LDA predicts that P-site S (next to 4 Al) in In3Al3N4P2 (space group P1) (on 1 of 4 sublattice sites) has a computed HOMO-LUMO energy gap ΔEHL of 0.000 eV.
MS0 gives a neutral Pu monovacancy in Pu2O2S (space group P-3m1) (30-atom supercell) a total spin magnetic moment of the cell of 52 μ_B and a max. atomic spin moment ms of 4.924 μ_B.
HSE06 gives W substituting for Nb in Mg4ZrNb3N8 (space group R-3m) (1 in 6) an average DOS within approximately ±0.4 eV of the Fermi level of 0.217 states/eV per atom.
PBEsol predicts that Mg2Y (space group I41/amd) has a formation energy of -0.04 eV atom⁻¹. Experiment gives Mg2Y (P63/mmc) a formation enthalpy of -42.61 kJ/mol (calorimetry).
r2SCAN gives a (11-20)-oriented surface of Nb2GaC (space group R-3m) (4.7 Å thick) a surface energy of 2.40 J/m2.
PBEsol gives a (11-20)-oriented surface of PbCdSTe (space group R3m) (4.2 Å thick) a surface energy of 0.19 J/m2.
PBEsol gives a neutral Zr vacancy in Al4Hf2ZrC6 (space group R-3m) (52-atom cell) an average DOS within approximately ±0.4 eV of the Fermi level of 0.269 states/eV per atom.
PBEsol predicts that a neutral Ni antisite on the Ti site (next to 5 Ge) in Ti4NbNi3Ge4 (space group Pm) (24-atom supercell, referenced to the pure elements) has an E_form of 1.66 eV.
r2SCAN+D3(BJ) gives a 2D slab of Zr2TaSnSe8 (space group Pm) (1L) a mean nearest-neighbour (NN) spacing of 2.639 Å, a separation of the outermost nuclei along the surface normal of 3.223 Å, an a-axis lattice constant of 3.715 Å and a b-axis lattice constant of 13.21 Å.
PBEsol+SOC predicts that the (110) surface of Mn3Co5Ni2 (space group P4/mmm) (3.4 Å film) (remark: not the ground state) has an average DOS within approximately ±0.2 eV of the Fermi level of 1.168 states/eV per atom, a max. atomic spin moment ms of 3.674 μ_B and a magnitude of the largest atomic orbital magnetic moment of 0.084 μ_B.
HSE06 predicts that C-site F (6-fold site) in rhombohedral Al4C3 (on 1 of 21 sublattice sites) (remark: doubtful: it includes the strain energy of another functional's geometry) has a substitution energy of -0.57 eV.
PBEsol gives a (11-20)-oriented surface of MoZnInF6 (space group P312) (8.2 Å thick) a max. atomic spin moment ms of 1.899 μ_B.